Q: What does GGA-PBEsol give for ZnHf$_{2}$O$_{5}$ in Cmcm, orthorhombic (remark: doubtful)?
A: The directionally averaged hole effective mass (harmonic mean) is 2.709 m_0.

Q: What does GGA-PBEsol give for Ca$_{3}$SiSe in Imma, orthorhombic?
A: The calculated E$_{g}$ is 0.4 eV.

Task: estimate the LDA result for CsCl-type ScAg.
Answer: bulk modulus B 102 GPa

Q: What does GGA-PBE give for Mg$_{2}$SnSiO$_{6}$ in R3, rhombohedral (+2.4% strain applied along the [0001] axis)?
A: The E(ε) − E(0) is 4.058 meV per atom and the longitudinal stress in uniaxial tension (+) or compression (−) is 5.451 GPa.

Q: What does SevenNet-l3i5 (machine-learned potential) give for SnFCl in P4/nmm, tetragonal (remark: without LO-TO splitting)?
A: The top zone-centre optical mode is 223 1/cm.

Q: What does GGA-PBEsol give for Co2PtAl in Pmmm?
A: The cell length a is 2.655 Å, the b-axis length is 3.596 Å, the lattice parameter c is 5.131 Å, the density is 11.52 g/cm3, the avg. NN distance r$_{NN}$ is 2.506 Å and the shortest Co–neighbor distance in the first coordination shell is 2.454 Å.

Task: estimate the GGA-PBEsol result for Fe$_{7}$Co in P2/m, monoclinic (+1.6% equibiaxial strain in (100)).
Answer: near-Fermi-level density of states (DOS, window half-width ≈ 0.2 eV) 0.708 states/eV per atom, spin polarisation near the Fermi level 5.61 % and largest single-site spin moment (m$_{max}$) 2.541 μB

Q: What does GGA-PBEsol give for ScGaAl$_{2}$N$_{4}$ in Cm, monoclinic (+0.8% equibiaxial strain in (010))?
A: The E(ε) − E(0) is 1.516 meV per atom and the direction-averaged in-plane stress σ$_{ip}$ (positive for tension) is 2.588 GPa.

Task: estimate the GGA-PBEsol result for Pb2ZrSnO6 in Amm2.
Answer: atomic volume 14 Å3/atom

Task: estimate the GGA-PBEsol result for CrHf$_{4}$NbN$_{6}$ in P$\bar{3}$m1, trigonal.
Answer: atomic volume 11 Å3/atom

Q: What does GGA-PBE give for Ni$_{3}$Cu$_{3}$Sn$_{2}$ in Pm, monoclinic?
A: The atomic volume is 14 Å3/atom.

Task: estimate the TPSS result for W$_{2}$GeSi$_{3}$ in Cm, monoclinic (remark: doubtful: it includes the strain energy of another functional's geometry).
Answer: E$_{form}$ -0.3 eV per atom

Task: estimate the PET-OMat-S (machine-learned potential) result for Ni$_{3}$Fe in R$\bar{3}$m, rhombohedral (-1.5% equibiaxial strain in (0001)).
Answer: E(ε) − E(0) 5.149 meV per atom and direction-averaged in-plane stress σ$_{ip}$ (positive for tension) -0.576 GPa

Q: What does CHGNet 0.3.0 (machine-learned potential) give for Ni$_{3}$Sb in Pm$\bar{3}$m, cubic?
A: The polycrystalline longitudinal sound velocity is 5.074 km/s, the polycrystalline transverse sound velocity is 1.991 km/s and the θ$_{D}$ from elastic constants is 286.3 K.

Q: What does GGA-PBE give for Si$_{3}$CSn$_{2}$ in P3m1, trigonal?
A: The atomic volume is 22 Å3/atom.

Q: What does GGA-PBE give for 3C-silicon carbide (pressure: 6 GPa) (remark: without LO-TO splitting)?
A: The top zone-centre optical mode is 798 1/cm.
As measured, SiC (3C (zinc blende), F-43m) at ambient pressure has a highest zone-centre phonon of 797.5 cm⁻¹ (292 K, FTIR reflectance).